Simulation summary

Task: estimate the r2SCAN+D3(BJ)-ATM result for Cu3N (Pm-3m) (-0.8% biaxial strain in the (110) plane).
Answer: strain energy per atom 0.974 meV per atom and direction-averaged in-plane stress σ_ip (positive for tension) -1.463 GPa

Task: estimate the r²SCAN result for Pt3Pd2Cu (#164) (at 9 GPa).
Answer: V/N 14.1 A^3/atom

Task: estimate the optB88-vdW result for PbTa5C3Ge3 (P3m1).
Answer: DOS near E_F (about ±0.4 eV) 0.578 states/eV per atom

Task: estimate the HLE17 result for MoSn2O6 (#136).
Answer: highest spin magnetic moment among all atomic sites 1.803 μB and median photon energy hν for optical transitions 6.415 eV

Task: estimate the GGA-PBEsol result for MnCo3Pt2Ni2 (P-4m2).
Answer: Voigt–Reuss–Hill shear modulus 103.9 GPa, E_Hill 268.1 GPa, elastic stiffness coefficient c11 299.3 GPa, elastic stiffness coefficient c12 169.5 GPa, elastic stiffness coefficient c13 171.8 GPa and elastic stiffness coefficient c33 294.5 GPa

Measurements on C20H20S2 (P-1) at ambient pressure find a volume of 10.03 Å³/atom (300 K, diffraction).
Task: estimate the HSE06+D3 result for C20H20S2 (#2) (at 0.5 GPa).
Answer: V/N 9.2 A^3/atom

Task: estimate the SevenNet-0+D3(BJ) (machine-learned potential) result for CSe2 (Pnma) (remark: doubtful: it relaxed to a cell whose proportions differ from the given one's by over 8%).
Answer: V/N 30.1 A^3/atom

Task: estimate the GGA-PBEsol result for OsIn2 (#70).
Answer: a-axis length 5.148 Å, unit-cell edge length b 8.819 Å, unit-cell parameter c 9.476 Å, ρ_calc 12.96 g cm⁻³ and average nearest-neighbor distance 2.780 Å